DFT results

[HSE06] wurtzite lithium iodide: theoretical band gap = 5.47 eV [experimental value: LiI (P63mc): optical gap = 6.12 eV (film, exciton spectrum)]
[HSE06] Ac2BaO4 in #194: theoretical band gap = 4.34 eV
[DD-r2SCANH] NaAlO2 in P3121: theoretical band gap = 8.27 eV
[HSE06] antifluorite potassium bromoplatinate: theoretical band gap = 1.98 eV
[HSE06] chalcopyrite magnesium germanium diphosphide: theoretical band gap = 2.10 eV [experimental value: MgGeP2 (sphalerite, F-43m): band gap = 2.0 eV]
[GGA-PBE] n = 2 Ruddlesden–Popper Ti2Sr3O7: theoretical band gap = 1.91 eV [experimental value: band gap = 3.22 eV (powder, photoelectrochemical photocurrent spectrum)]
[r2SCAN+U] V2Rb3Br7 in #65: theoretical band gap = 3.08 eV
[r²SCAN] Hf6SiAs2 in #189: theoretical band gap = 0.00 eV
[r2SCAN+rVV10] Fe6Mn2O11 in #12: theoretical band gap = 0.44 eV
[GGA-PBE] Ni2PrSi2 in #139 (remark: 4f levels left out): theoretical band gap = 0.00 eV
[r2SCAN+rVV10] LiMo2NS3 in Pm: theoretical band gap = 0.47 eV
[GGA-PBE] AlNiCoZr in #216: theoretical band gap = 0.00 eV